Simulation summary

When SrAl2As2 [P63/mmc] is calculated with PBEsol+D3 (remark: doubtful: the gap is so narrow that the bands may be crossed or inverted), the theoretical direct gap Eg,dir is 0.819 eV.
When RbKPdC2 [P3m1, No. 156] is calculated with sX-LDA, the theoretical direct gap Eg,dir is 2.620 eV.
When stannite Cu2ZnGeS4 [I-42m, No. 121] is calculated with GGA-PBEsol, the theoretical direct gap Eg,dir is 0.399 eV. In experiments on it, the band gap is 2.25 eV (stannite, 300 K, direct).
When Li2CdSnS4 [I-42m, No. 121] (biaxially strained by -1.5% in the (001) plane) is calculated with RS-DDH, the theoretical direct gap Eg,dir is 3.499 eV. Measurements on unstrained Li2CdSnS4 (Pmn21) find a band gap of 3.26 eV (powder, diffuse reflectance).
When HfTiN2O [I4mm, No. 107] (biaxially strained by -0.8% in the (110) plane) is calculated with GLLB-SC, the theoretical direct gap Eg,dir is 2.600 eV.
We ran HSE on BeZn3Se3Te [R3m, No. 160] and found that its theoretical direct gap Eg,dir is 1.758 eV.
When B7N5P2 [I-4m2, No. 119] is calculated with GFN1-xTB (tight binding), the theoretical direct gap Eg,dir is 3.661 eV.
When Li4NCl [R-3m, No. 166] is calculated with PBE0@PBE, the theoretical direct gap Eg,dir is 3.798 eV.
We ran GGA-PBEsol on KNaCdSe2 [I-4m2, No. 119] (constrained to the KNaCdTe2 lattice) and found that its theoretical direct gap Eg,dir is 0.972 eV.
When FrInO2 [I-42d, No. 122] (+2% strain along the [100] axis, no transverse cell relaxation) is calculated with GGA-PBEsol, the theoretical direct gap Eg,dir is 1.627 eV.
When MgSe [R3m, No. 160] (+1.6% strain applied along the [1-100] axis) is calculated with HSE, the theoretical direct gap Eg,dir is 3.594 eV. When unstrained MgSe (zincblende, F-43m) is measured, the band gap is 4.0 eV.
When Al2NP [Pmn21, No. 31] ((001) biaxial strain, ε∥ = +2%, ε⊥ = 0) is calculated with HSE, the theoretical direct gap Eg,dir is 1.006 eV.
We ran HISS+SOC on CdGeP2 [I-42d] (on the lattice of CdGeAs2) and found that its theoretical direct gap Eg,dir is 1.220 eV. In experiments on unstrained CdGeP2 (chalcopyrite, I-42d), the band gap is 1.72 eV.
We ran HSE on Ba3SrNb2O9 [P-3m1, No. 164] (biaxially strained by -1.5% in the (10-10) plane) and found that its theoretical direct gap Eg,dir is 4.592 eV, its strain energy is 3.873 meV atom⁻¹ and its mean in-plane stress (negative in compression) is -2.672 GPa.
We ran HSE on MgV2O6 [C2/m, No. 12] and found that its theoretical direct gap Eg,dir is 4.274 eV.
We ran GGA-PBEsol on Cs2HgGeS4 [C2] and found that its theoretical direct gap Eg,dir is 2.029 eV.
When ScInN2 [P4mm] is calculated with M06-SX, the theoretical direct gap Eg,dir is 1.999 eV.
When Ge5Si3 [Cm, No. 8] ((010) biaxial strain, ε∥ = +2%, ε⊥ = 0) is calculated with HSE, the theoretical direct gap Eg,dir is 1.143 eV, the strain energy is 10.83 meV atom⁻¹ and the mean in-plane stress (negative in compression) is 3.817 GPa.
When alpha-B [R-3m, No. 166] (+1.5% strain applied along the [11-20] axis) is calculated with r2SCAN0, the theoretical direct gap Eg,dir is 3.339 eV. When B (amorphous) is measured, the smallest direct gap is 1.38 eV (film, from spectral dependence of imaginary permittivity, optical constants).
When LiLu2NbO6 [R3, No. 146] is calculated with BLYP, the theoretical direct gap Eg,dir is 3.682 eV.
When In4AlSb3As2 [Imm2, No. 44] (constrained to the Ga4AlSb3As2 lattice) is calculated with TASK, the theoretical direct gap Eg,dir is 1.570 eV.
When beta-SeO2 (biaxially strained by -1.6% in the (001) plane) is calculated with evGW@r2SCAN, the theoretical direct gap Eg,dir is 6.566 eV.
We ran evGW@r2SCAN on InAl5N4As2 [R3, No. 146] (biaxially strained by +1.6% in the (0001) plane) and found that its theoretical direct gap Eg,dir is 2.791 eV.
When Au2AsPSe8 [C2, No. 5] is calculated with HSE, the theoretical direct gap Eg,dir is 1.375 eV.
When ScNiAs [F-43m, No. 216] is calculated with r²SCAN, the theoretical direct gap Eg,dir is 1.348 eV.
When Sn2S3Se [Ima2] is calculated with HISS, the theoretical direct gap Eg,dir is 1.874 eV.
We ran RS-DDH+SOC on Ag2BiGaSe4 [I-4] and found that its theoretical direct gap Eg,dir is 1.479 eV.
When BAl3N2As2 [Cm] is calculated with HSEsol, the theoretical direct gap Eg,dir is 0.665 eV.
When Zn2HfSnO6 [R3, No. 146] is calculated with r²SCAN, the theoretical direct gap Eg,dir is 3.246 eV.
We ran DFT-LDA on Ba2AuAs [R-3m, No. 166] (constrained to the Ba2AuP lattice) and found that its theoretical direct gap Eg,dir is 0.443 eV.
We ran r2SCANh on CaTa2O6 [P4/mmm] and found that its theoretical direct gap Eg,dir is 4.104 eV.
We ran CAM-B3LYP on La2Zr2O5Te2 [I4/mmm, No. 139] (at a pressure of 9 GPa) and found that its theoretical direct gap Eg,dir is 4.104 eV.